Computed values

Compound & Space group & System & Functional & Remark & Result & experiment \\
\hline
Ba₂MnSe₄ & Fmmm & -3% uniaxial strain along [100] & HSE06 & not the ground state & magnetic moment per atom 0.0 μB/atom & - \\
Rb2GeSb2 & Ibam & - & HSE06 & - & atomic volume 41 Å3/atom & - \\
75R-carborundum & R3m & - & B3LYP & - & computed band gap Eg 3.6 eV & SiC (6H, P63mc): band gap = 2.86 eV (300 K) \\
Pd2Ni3In3 & P-62m & - & MACE-MPA-0 (machine-learned potential) & - & enthalpy of formation -0.1 eV atom⁻¹ & - \\
CoPd₅ & Cmmm & at 2.5 GPa & r²SCAN & - & cell parameter a 3.834 Å; lattice parameter b 11.58 Å; unit cell dimension c 3.862 Å; ρ 11.45 g cm⁻³; average nearest-neighbor distance ⟨dNN⟩ 2.688 Å; shortest Co nearest-neighbour distance 2.681 Å & - \\
Mg3AuAg2 & P4/mmm & - & GGA-PBEsol & - & atomic volume 18 Å3/atom & - \\
Ca₂SO & Pmma & - & r²SCAN & - & atomic volume 18 Å3/atom & - \\
Si₃CGe₂ & P4̄m2 & - & r²SCAN & - & atomic volume 17 Å3/atom & - \\
Li₂InGa₄ & C2/m & - & PET-MAD-S 1.6 (machine-learned potential) & doubtful: it relaxed to a cell whose proportions differ from the given one's by over 8%; without LO-TO splitting & highest Γ-point phonon frequency 425 cm^-1 & - \\
MnPd5Si & P4/mmm & +3.6% biaxial strain in the (001) plane & TPSS & - & atomic volume 15 Å3/atom & - \\
Ag₂CdPbS₃Te & Cm & - & r²SCAN & - & atomic volume 27 Å3/atom & - \\
Sc₂InTe & R3̄m & - & MACE-MPA-0 (machine-learned potential) & without LO-TO splitting & highest Γ-point phonon frequency 202 cm^-1 & - \\
SrCa₂PbTe₄ & P2/m & - & r²SCAN & without LO-TO splitting & highest Γ-point phonon frequency 189 cm^-1 & - \\
Y2GeC & P63/mmc & - & HISS & - & atomic volume 21 Å3/atom & - \\
ScMnCl₅ & C2/c & spins parallel & r²SCAN & - & magnetic moment per atom 0.7 μB/atom & - \\
C₁₄H₁₄Br₂N₂OZn & P1̄ & - & r2SCAN+D3(BJ) & doubtful: the cell isn't fully relaxed & atomic volume 11 Å3/atom & - \\
SrPdH₆ & R3̄m & on the lattice of SrNiH6 & rMS-RPBEl & - & computed band gap Eg 2.2 eV & - \\
HfPtVS₆ & P3̄1m & - & LDA & doubtful: it includes the strain energy of another functional's geometry & ΔE relative to the P312 configuration -18.99 meV atom⁻¹ & - \\
Ca₂SiS₄ (calcium thiosilicate) & P2₁/m & - & HSE06 & - & computed band gap Eg 3.6 eV & - \\
C₄H₆O₂S₂ & P1̄ & at 6 GPa & r2SCAN+D3(BJ) & - & atomic volume 8 Å3/atom & C4H6O2S2 (P-1) at ambient pressure: volume = 10.92 Å³/atom (153 K, diffraction) \\
Fe₄CoGa₅ & P4/mmm & - & PET-OMat-S (machine-learned potential) & - & incompressibility 170 GPa & - \\
orthorhombic BeSiN2 & Pna21 & -0.5% biaxial strain in the (010) plane & LDA & - & directionally averaged hole effective mass (harmonic mean) 0.782 m₀ & - \\
RhPdAs & P4/nmm & - & LDA & - & enthalpy of formation -0.4 eV atom⁻¹ & - \\
LaBiGeN2O2 & P3m1 & - & GGA-PBEsol & - & ρ 6.508 g cm⁻³; average nearest-neighbor distance ⟨dNN⟩ 2.065 Å; cell parameter a 3.922 Å; unit cell dimension c 9.203 Å; average Bi-site bond length (7 nearest neighbors) 2.479 Å & - \\
Ti₃Ga₃Al₂ & Pmmm & - & PET-OMAD-S (machine-learned potential) & without LO-TO splitting & highest Γ-point phonon frequency 322 cm^-1 & - \\
GeSi₁₀C₃ & R3m & - & OFR2 & - & computed band gap Eg 0.0 eV & - \\
CoNi₂Sn₈ & P1̄ & - & r²SCAN & - & cell parameter a 5.244 Å; lattice parameter b 6.612 Å; unit cell dimension c 7.470 Å; ρ 7.820 g cm⁻³; average nearest-neighbor distance ⟨dNN⟩ 2.552 Å & - \\
Sc₄Pd₃In & R3̄m & - & r²SCAN & - & elastic modulus C33 171.5 GPa; elastic modulus C44 34.69 GPa; ν_VRH 0.344; longitudinal sound speed in the polycrystalline material 4.824 km s⁻¹; polycrystalline transverse sound velocity 2.350 km s⁻¹; Debye temperature derived from elastic moduli 294.6 K & - \\
TiRu2Ni & I-4m2 & - & LDA & doubtful: it includes the strain energy of another functional's geometry & enthalpy of formation -0.2 eV atom⁻¹ & - \\
Ge₄RuCo₄Ni & P4/mmm & - & PET-OMat-S (machine-learned potential) & - & elastic modulus C44 12.99 GPa; ν_VRH 0.419; longitudinal sound speed in the polycrystalline material 4.685 km s⁻¹; polycrystalline transverse sound velocity 1.753 km s⁻¹; Debye temperature derived from elastic moduli 255.7 K & - \\
Ba₃SrNb₂O₉ & P6₃/mmc & +2% biaxial strain in the (0001) plane & GGA-PBEsol & - & computed direct band gap 3.377 eV & - \\
La₄PSe₃ & I4/mmm & - & r²SCAN & - & cell parameter a 6.093 Å; unit cell dimension c 12.20 Å; ρ 6.040 g cm⁻³; average nearest-neighbor distance ⟨dNN⟩ 3.005 Å; shortest Se nearest-neighbour distance 3.046 Å; maximum first-shell bond length around selenium 3.163 Å & - \\